NaGaH4 in Cmcm, (010) surface, ending in 2 H over NaGa, from the bulk band edges / r²SCAN / ionization potential: 6.9 eV
SrCaCrF7 in Pnma, #62, (010) surface, terminated by F over F and SrCaCrF3, from the bulk band edges / r2SCAN+U / ionization potential: 7.3 eV
Rb3MnH5 in I4/mcm, (100) surface, ending in Rb over 2 H, from the bulk band edges / r²SCAN / ionization potential: 3.5 eV
BiS2 (bismuth disulfide) in C2/m, #12, (001) surface, terminated by S over Bi, S and S, from the bulk band edges / HSE06 / ionization potential: 5.5 eV
Sn3WO6 in C2/c, #15, (001) surface, terminated by O over Sn, from the bulk band edges / r2SCAN+rVV10 / ionization potential: 6.1 eV
Ba2VO(PO4)2 in C2/c, #15, (110) surface, terminated by O over O and BaO, from the bulk band edges / r2SCAN+U / ionization potential: 5.1 eV
chalcopyrite BeSiAs2, (101) surface, terminated by a half layer of As over Be, from the bulk band edges / HSE06 / ionization potential: 5.1 eV
baddeleyite-type titanium(IV) oxide, (001) surface, terminated by O over O and Ti, from the bulk band edges / HSE06 / ionization potential: 8.6 eV [observed: TiO2 (P42/mnm): ionisation energy 7.36 eV (single crystal, (001) face, photoelectron spectroscopy)]
BaSm2PtO5 in P4/mbm, (001) surface, ending in half a plane of O over BaPt, from the bulk band edges / r²SCAN (remark: 4f levels left out) / ionization potential: 4.6 eV
Ba6SnNb4O18 in R-3m, #166, (10-17) surface, terminated by BaO over O and Ba, from the bulk band edges / HSE06 / ionization potential: 6.0 eV
parakeldyshite (Na2ZrSi2O7) in P-1, #2, (011) surface, terminated by Na over O, from the bulk band edges / HSE06 / ionization potential: 7.2 eV
Sr8Bi4OF2 in I4/mmm, #139, (103) surface, terminated by SrO over Sr, from the bulk band edges / r2SCAN+rVV10 / ionization potential: 2.3 eV